Simulation summary

crystal  space group  experiment  method  remark  result
AuPd$_2$Fe$_3$  C2/m, monoclinic  -  r2SCAN  -  crystal density 11.26 g cm⁻³; energy above the lowest-energy combination of other phases 60 meV atom⁻¹; cohesive energy (E$_{coh}$) 4.32 eV atom⁻¹; DOS at E$_F$ 0.66 per eV per atom
Na$_6$TiO$_8$  P2$_1$/m, monoclinic  -  r2SCAN  -  crystal density 2.51 g cm⁻³; energy above the lowest-energy combination of other phases 82 meV atom⁻¹; cohesive energy (E$_{coh}$) 3.91 eV atom⁻¹
(102) stannite ZnCu$_2$GeS$_4$ surface  -  -  r2SCAN  -  surface formation energy 0.57 J/m²
Ni$_{14}$VSi  Pmmm, orthorhombic  -  r2SCAN  -  net magnetic moment μ 0.46 μB per atom
6H-Ta$_2$Ba$_4$O$_9$  P6$_3$/m, hexagonal  -  G₀W₀@r²SCAN (with r²SCAN's spin-orbit coupling added)  -  minimum vertical band gap from one-shot GW with spin-orbit coupling 6.15 eV; theoretical energy difference between the lowest direct and fundamental quasiparticle gaps (G₀W₀ including spin–orbit coupling) 0.05 eV
Al$_3$In$_3$SiS$_8$  P$\bar{1}$, triclinic  -  r²SCAN+rVV10  -  bulk modulus K 23 GPa
NaCa$_2$Mn$_2$As$_3$O$_{12}$  I4$_1$/acd, tetragonal  -  r²SCAN+U  the magnetic order is undecided  net magnetic moment μ 0.00 μB per atom
Al$_4$Mg$_{19}$La$_6$  F$\bar{4}$3m, cubic  -  r2SCAN  -  ΔE$_f$ -0.17 eV atom⁻¹
SnS  Ama2, orthorhombic  SnS (Pnma): volume 24.19 Å³/atom (diffraction)  r²SCAN+rVV10  -  cell volume per atom 24.4 Å3/atom
Mn3Co20B6  Fm-3m  Mn3Co20B6 (alloy, Fm-3m): saturation moment per atom 0.6931 μB (6 K, SQUID magnetometry)  r2SCAN  -  net magnetic moment μ 1.31 μB per atom
(010) Zr$_9$Sc$_4$S$_{24}$ surface  Cm, monoclinic  -  r²SCAN+rVV10  -  surface formation energy 0.92 J/m²
Ga$_2$TlKS$_4$  C2/c, monoclinic  -  r2SCAN  -  cell volume per atom 25.1 Å3/atom
AlCdMgSi$_2$N$_5$  P2$_1$, monoclinic  -  r2SCAN  -  r2SCAN-calculated ε$_{inf}$ 4.58
Ti$_4$La$_2$BaNa$_2$O$_{13}$  I4/mmm, tetragonal  -  r2SCAN  -  area-weighted mean surface energy from the Wulff construction 0.78 J/m²; area fraction of the dominant facet family in the Wulff shape 52 %; flatness of the equilibrium crystal habit 2.14; elongation of the equilibrium crystal habit 1; sphericity Ψ of the equilibrium particle shape 0.81; E$_{form}$ (5 nm NP) -3.226 eV atom⁻¹
Sr7CrTa4V4O24  Cmm2  -  r²SCAN+U  -  cell volume per atom 12.5 Å3/atom
Ga$_2$Mg$_5$La$_{10}$Ge$_3$O$_{29}$  P1, triclinic  -  r²SCAN+U  -  ΔE$_f$ -3.19 eV atom⁻¹